Calculated properties

When FeCoNi (alloy, Fm-3m) is measured, the bulk modulus is 177 GPa (from single-crystal sound velocities). We ran GGA-PBEsol on orthorhombic FeCoNi in Pnma, #62 and found that its bulk modulus is 219 GPa. When Mn3GeC in I4/mcm is calculated with BEEF-vdW, the density of states within about 0.4 eV of the Fermi level is 0.933 states/eV per atom, the spin polarisation near the Fermi level is -9.90 % and the largest spin moment on one atom is 1.744 μB. We ran HLE17 on neutral C at an interstitial site in hexagonal CaCo3B2 in P6/mmm, #191 (supercell size: 36 atoms) and found that its density of states within about 0.4 eV of the Fermi level is 0.434 states/eV per atom. We ran r2SCAN+D3(BJ) on a neutral O-site vacancy (next to 1 Al) in trigonal CdAl2SnO6 in P-3m1, #164 (30-atom cell, chemical potentials of the pure elements) and found that its defect formation energy is 2.86 eV. When an In-for-Zr substitution in monoclinic zirconium disilicide in C2/c, #15 (substitution level 1/10) is calculated with PET-OMAD-S (machine-learned potential), the substitution energy is 4.69 eV. We ran r2SCAN meta-GGA on a Pb-for-As substitution in tetragonal BaRu2AsP in I4mm, #107 (substitution level 1/5) and found that its density of states within about 0.4 eV of the Fermi level is 0.381 states/eV per atom. When the (100) surface of NbPt3 in Pmmn (9.1 Å film) is calculated with r2SCAN meta-GGA, the surface energy is 1.96 J/m². We ran GGA-PBEsol on Nb substituting for Mg in post-perovskite MgGeO3 in Cmcm (1 in 6) and found that its substitution energy is 4.34 eV. We ran GGA-PBEsol on a neutral Ag-site vacancy in tetragonal AgCu2SbTe4 in I-42m, #121 (supercell size: 40 atoms) and found that its density of states within about 0.4 eV of the Fermi level is 0.408 states/eV per atom. We ran GGA-PBEsol on orthorhombic CrMoB2 in Amm2, #38 and found that its density of states within about 0.4 eV of the Fermi level is 0.608 states/eV per atom and its energy of mixing from CrB and MoB in the Cmcm structure is 34.67 meV/atom. When a neutral Ga vacancy in La3GaO in P4/mmm (25-atom cell, from the pure elements) is calculated with r2SCAN meta-GGA, the defect formation energy is 1.18 eV. When the (11-20) rhombohedral Cd2HgZn2Se5 surface in R3m, #160 (6.3 Å slab) is calculated with DFT-LDA (remark: doubtful: it includes the strain energy of another functional's geometry), the surface energy is 0.42 J/m². When chalcopyrite ZnSiSb2 is calculated with MS1 (remark: doubtful: it includes the strain energy of another functional's geometry), the energy of formation is 0.07 eV per atom. We ran GGA-PBEsol on the (010) monoclinic Cu2HgSiSeTe3 surface in Cm, #8 (8.5 Å slab) (remark: doubtful: the cells may differ in a second way, such as a distortion that only some of them made, so their differences needn't come from the stated change) and found that its electron affinity is 4.22 eV. When Fe2CoGe (F-43m) is measured, the saturation moment per atom is 1.25 μB (polycrystal, 5 K, SQUID magnetometry at 5 T). When cubic Fe2CoGe in F-43m, #216 is calculated with r2SCAN meta-GGA, the net moment is 1.45 μB per atom. When the (100) tetragonal RhPd3 surface in I4/mmm, #139 (5.8 Å slab) is calculated with r2SCAN meta-GGA (remark: doubtful), the work function is 4.92 eV.